When Rb2Pd2Hg (R-3m) is calculated with r2SCAN+rVV10, the formation energy is -0.14 eV/atom.
We ran G0W0@r2SCAN, with spin-orbit coupling where it matters, averaged at 300 K, over all directions on ordered In0.5Ga1.5O3 (Cm) (start: r²SCAN, carriers: both) and found that its mean electron mass by G0W0 is 0.26 mₑ and its mean hole mass by G0W0 is 1.85 mₑ.
We ran r²SCAN on the (11-1) surface of Y12Bi3AsO28 (C2/m) (remark: may be polar) and found that its surface energy is 1.24 J/m2.
When ordered Rb0.75Na0.25Pb (Cmcm) is calculated with r2SCAN+rVV10, the bulk modulus is 14 GPa.
When Ag in an interstitial position in Hg3BeTe4 (P-43m) is calculated with r2SCAN+rVV10 (remark: may include the filling of a band), the binding energy of one added Ag atom is -1.49 eV.
When the CuAlSeS (010) surface (Cc) is calculated with r²SCAN, the ionization potential is 5.56 eV.
We ran r2SCAN, of the electrons alone, at long wavelengths on scheelite-type holmium orthovanadate and found that its birefringence is 0.100 and its refractive index is 2.158.
When Cr47FeC48 (P-62m) is calculated with r²SCAN, the formation energy is 0.09 eV/atom.
We ran r²SCAN on La6Rh3Au (Amm2) and found that its density is 8.28 g/cm³, its energy above competing phases is 66 meV/atom, its cohesive energy is 4.98 eV/atom and its states at Fermi level is 0.64 per eV per atom.
When CuCd8In15Br32 (Cm) is calculated with HSEsol, the magnetic moment is 0.00 μB/atom.
When Y3ReC3 (Cmcm) is calculated with r²SCAN, the formation energy is -0.53 eV/atom.
We ran HSE06+D3 on smirnite (Bi2O2(TeO3)) and found that its calculated band gap is 3.16 eV. Experimentally, it has a band gap of 3.21 eV.
We ran r²SCAN on NiSbSe (P213) (remark: another defect is cheaper) and found that its energy of the cheapest swap of two unlike atoms is 3.45 eV.
We ran r2SCAN+rVV10 on Ac3In11 (Immm) and found that its bulk modulus is 55 GPa.
We ran r²SCAN on the TiNbAs (012) surface (Pnma) and found that its work function is 3.75 eV.
We ran r2SCAN+rVV10 on the zinc-blende aluminum antimonide (110) surface and found that its semilocal ionisation energy is 5.02 eV and its semilocal electron affinity is 3.63 eV. In the lab, the (110) surface of AlSb (F-43m) shows an ionisation energy of 5.22 eV (single crystal, (110) face, 2e+17 carriers per cm³, 300 K, p-type, photoemission threshold) and an electron affinity of 3.65 eV (single crystal, (110) face, photoelectric threshold minus gap).
When double perovskite Ba2CaMoO6 is calculated with HSE06, the calculated least direct gap is 3.59 eV, the calculated band gap with spin-orbit coupling is 3.53 eV, the density is 5.73 g/cm³ and the energy above competing phases is -37 meV/atom.
We ran r2SCAN+U on Rb2NpO4 (I4/mmm) and found that its magnetic moment is 0.00 μB/atom.
When Ti4ZnGa3 (Fmmm) is calculated with r²SCAN, the density is 6.30 g/cm³, the energy above competing phases is 12 meV/atom, the cohesive energy is 4.06 eV/atom and the states at Fermi level is 0.67 per eV per atom.
We ran HSE06 on PtC4O2N2H10Cl2 (P-1) and found that its calculated least direct gap is 4.40 eV and its calculated band gap with spin-orbit coupling is 4.10 eV.
We ran r2SCAN+U on gamma-trititanium pentoxide and found that its shear modulus is 87 GPa and its Young's modulus is 227 GPa.
When thortveitite-type indium germanate is calculated with HSE06, the magnetic moment is 0.00 μB/atom.
We ran r2SCAN+rVV10 on MgHg12 (Im-3) and found that its bulk modulus is 37 GPa.
When PbTi2O6 (C2/m) is calculated with G0W0@r2SCAN (with r2SCAN's spin-orbit coupling added), the calculated least direct gap by G0W0 with spin-orbit coupling is 2.42 eV and the calculated excess of the least direct gap over the band gap by G0W0 with spin-orbit coupling is 0.22 eV.